PBE predicts that tetragonal MnPbAs [P4/nmm] has a crystallographic density Dx of 8.46 g/cm3, an energy above the convex hull of competing phases of 143 meV/atom, a cohesive energy Ec of 3.29 eV atom⁻¹ and an electronic DOS g(EF) of 0.51 per eV per atom.
r2SCAN predicts that GdPt2 [Imma] has a maximum local magnetic moment of 7.04 Bohr magnetons, a magnetic polarization J of 1.35 T, a magnitude of the spin polarisation of the Fermi-level density of states of 10 % and an energy advantage of parallel spin alignment over the best alternative arrangement of 3 meV per magnetic atom. As measured, GdPt2 (Fd-3m) has a net moment of 2.33 μB/atom (roughly, by magnetic measurements).
r²SCAN+U+rVV10 gives Fe5Cl12 [P2/m] a crystallographic density Dx of 3.07 g/cm3 and an energy above the convex hull of competing phases of 12 meV/atom.
r2SCAN gives tetragonal Mn2Ni2Al [I4/mmm] a crystallographic density Dx of 6.82 g/cm3, a cohesive energy Ec of 4.26 eV atom⁻¹ and an electronic DOS g(EF) of 0.453 per eV per atom.
HSE06 gives trigonal B2PS [P-3m1] a magnetic moment per atom of 0.0 Bohr magnetons per atom.
PBEsol predicts that C15 CaNi2 [Fd-3m] has an E_f of -0.2 eV atom⁻¹.
HSE06 gives hexagonal cobalt monochloride [P63/mmc] a calculated Eg^dir of 1.75 eV.
r2SCAN predicts that orthorhombic RaAg2Cu2(CN)6 [Immm] has a crystallographic density Dx of 3.49 g/cm3 and a cohesive energy Ec of 5.14 eV atom⁻¹.
r2SCAN gives tetragonal GdCrRu4Si3 [P4/nmm] a volume of 15 Å^3/atom.
PBE predicts that hexagonal CaNb2B6 [P6/mmm] has a crystallographic density Dx of 5.33 g/cm3, an energy above the convex hull of competing phases of -20 meV/atom, a cohesive energy Ec of 6.55 eV atom⁻¹ and an electronic DOS g(EF) of 0.31 per eV per atom.
PBE predicts that orthorhombic Li11Si2B3 [Cmmm] has a calculated band-gap energy of 0.0 eV.
r2SCAN gives orthorhombic LuBiF6 [Pmc21] a volume of 13 Å^3/atom.
r²SCAN+rVV10 gives monoclinic lithium metavanadate [C2/m] a K0 of 47 GPa.
r2SCAN predicts that rhombohedral CaV2N2 [R-3m] has an E_f of -1.0 eV atom⁻¹.
r²SCAN+rVV10 gives MnGeTe2 [Pmn21] a magnetic moment per atom of 0.0 Bohr magnetons per atom.
r2SCAN gives tetragonal Hf2Co3NiSi4 [P-4m2] an E_f of -0.7 eV atom⁻¹.